- trigonal GaInSe₂ (P3m1), 2D sheet, 1L nanosheet: HSE06@PBE (remark: doubtful) VBM depth below vacuum 6.24 eV
- hexagonal Ir₃Ca₅O₁₂ (P6̄2m), gallium dopant on a calcium site (6-fold site), 1 of 10 replaced: BLYP (remark: doubtful: it includes the strain energy of another functional's geometry) substitution energy E_sub 4.76 eV
- monoclinic Al₃Y₂Si₂ (C2/m), (001) slab, film 6.4 angstroms in thickness: GGA-PBEsol mean density of states in a window of roughly ±0.2 eV centred on E_F 0.359 states/eV per atom
- monoclinic Bi₂MnMgS₄Cl₂ (C2/m), (010) slab, film 5.7 angstroms in thickness: GGA-PBEsol (remark: not the ground state) VBM depth below vacuum 4.63 eV
- tetragonal V₂BaP₂ (I4/mmm), sulfur dopant on a phosphorus site, 1 of 10 replaced: r²SCAN substitution energy E_sub -0.81 eV
- monoclinic Zn₂Hg₃CdTe₆ (Pm), selenium dopant on a tellurium site (site 3 of 6), 1 of 12 replaced: GGA-PBEsol calculated energy gap between occupied and unoccupied states 0.000 eV
- hexagonal Sn₃TiSr (P6₃/mmc), (112̄0) slab, film 3.5 angstroms in thickness: r²SCAN vacuum work function 4.36 eV
- tetragonal ZnRuTi₂ (P4/mmm), neutral titanium-on-ruthenium antisite, supercell size: 32 atoms: r²SCAN mean radial displacement of the defect's first coordination shell (positive outward) 0.030 Å, largest atomic shift in the host crystal 0.090 Å
- rhombohedral Sn₆Cu₅Co (R3̄): GGA-PBEsol mean atomic volume 17.9 A^3/atom
- tetragonal Sc₅GeS₄ (I4/m), (100) slab, film 8.2 angstroms in thickness: r²SCAN+D3(BJ)-ATM vacuum work function 3.03 eV
- Ti2CuAl (P21/m), (001) surface, 7.5 Å film: r²SCAN surface formation energy 2.56 J/m2
- cubic hafnium(IV) nitride (I4̄3d), manganese dopant on a hafnium site, 1 of 12 replaced: GGA-PBEsol (remark: doubtful: the moment doesn't fit the electron count, so bands are partly filled on this k-mesh) net spin magnetic moment per cell 3.222 Bohr magnetons, maximum site-projected spin moment 3.005 Bohr magnetons
- alpha-copper indium diselenide, nickel dopant on a copper site, 25% Ni substitution: PBE0-1/3 net spin magnetic moment per cell 1 Bohr magnetons, maximum site-projected spin moment 0.967 Bohr magnetons
- trigonal Zr₂O (P3̄1m), neutral oxygen self-interstitial, Zr-rich limit, 27-atom supercell: GGA-PBEsol E_f 1.01 eV
- D019 MoCo3 (P63/mmc): MACE-MPA-0 (machine-learned potential) mean atomic volume 11.6 A^3/atom; vs observed: volume = 11.69 Å³/atom (diffraction)
- orthorhombic Sc₂S₃ (scandium(III) sulfide) (Fddd), gold dopant on a scandium site (site 1 of 2), 1 of 16 replaced: r²SCAN+D3(BJ) substitution energy E_sub 6.78 eV
- Mg8O2AsS5 (Cc), middle pair: HSE minimum As–As separation 5.349 Å
- tetragonal BaZrO₃ (barium zirconate) (I4/mcm): CHGNet 0.3.0 (machine-learned potential) (remark: doubtful) bulk elastic modulus 152 GPa
- cubic AuYCaGe (F4̄3m), (110) slab, film 10.1 angstroms in thickness: r²SCAN calculated E_gap 0.00 eV
- orthorhombic NiRhNb (Amm2), (010) slab, film 3.6 angstroms in thickness: r²SCAN mean density of states in a window of roughly ±0.2 eV centred on E_F 0.797 states/eV per atom
- HNiOCl (R3m), (010) surface, 9.7 Å film: GGA-PBEsol electron affinity (EA) 5.58 eV
- B1 cadmium oxide: M11-L (remark: doubtful: the average over energy may be far from the value at the Fermi level itself, and can even change the other way) mean density of states in a window of roughly ±0.4 eV centred on E_F 0.107 states/eV per atom
- tetragonal Rh₄Sc (I4/m): PET-MAD-S 1.6 (machine-learned potential) second-order elastic constant C44 112.1 GPa, ν (Hill average) 0.293, longitudinal wave speed c_L in a polycrystal 5.462 km s⁻¹, transverse sound velocity v_t of the polycrystalline aggregate 2.954 km s⁻¹, Debye temperature Θ_D from the average sound velocity 400.5 K
- rhombohedral W₃V₂Ti₂ (R3̄m): r²SCAN lattice parameter a 4.429 Å, lattice parameter c 18.82 Å, mass density 11.67 g cm⁻³, average nearest-neighbor distance ⟨d_NN⟩ 2.631 Å, shortest interatomic distance 2.597 Å
- orthorhombic Pt₂HfScLa (F222): HSE mean atomic volume 22.9 A^3/atom
- Mg4IrCu2, (0001) film, about 14 Å thick (on the ordered crystal's own axes), with In for the outermost Mg: r²SCAN (remark: doubtful) vacuum work function 4.43 eV
- hexagonal Ni₃Ti₇ (P6₃mc): GGA-PBEsol second-order elastic constant C33 153.1 GPa, second-order elastic constant C44 27.57 GPa, ν (Hill average) 0.429, longitudinal wave speed c_L in a polycrystal 5.396 km s⁻¹, transverse sound velocity v_t of the polycrystalline aggregate 1.902 km s⁻¹, Debye temperature Θ_D from the average sound velocity 262.2 K
- rhombohedral Bi₂SrO₄ (R3̄m), tin dopant on a bismuth site, 1 of 8 replaced: vdW-DF (remark: doubtful: the moment doesn't fit the electron count, so bands are partly filled on this k-mesh) calculated largest energy gap near the Fermi level 0.769 eV, calculated energy gap between occupied and unoccupied states 0.000 eV
- monoclinic Ni₁₁CoFe₄ (C2/m), neutral vacancy on the iron sublattice (next to 1 Co and 11 Ni), 48-atom supercell, referenced to the pure elements: r²SCAN E_f 2.07 eV
- monoclinic LaSr₂NaS₄ (P2/m), neutral vacancy on the strontium sublattice (site 2 of 2), supercell size: 32 atoms: r²SCAN mean radial displacement of the defect's first coordination shell (positive outward) 0.125 Å, largest atomic shift in the host crystal 0.198 Å
- trigonal In₃NiY₃Si₂ (P31m), neutral nickel-on-indium antisite, 27-atom supercell, referenced to the pure elements: HSE (remark: doubtful: it includes the strain energy of another functional's geometry) E_f -0.21 eV
- orthorhombic SrO₃ (Aea2), (100) slab, film 11.7 angstroms in thickness: HSE VBM depth below vacuum 5.14 eV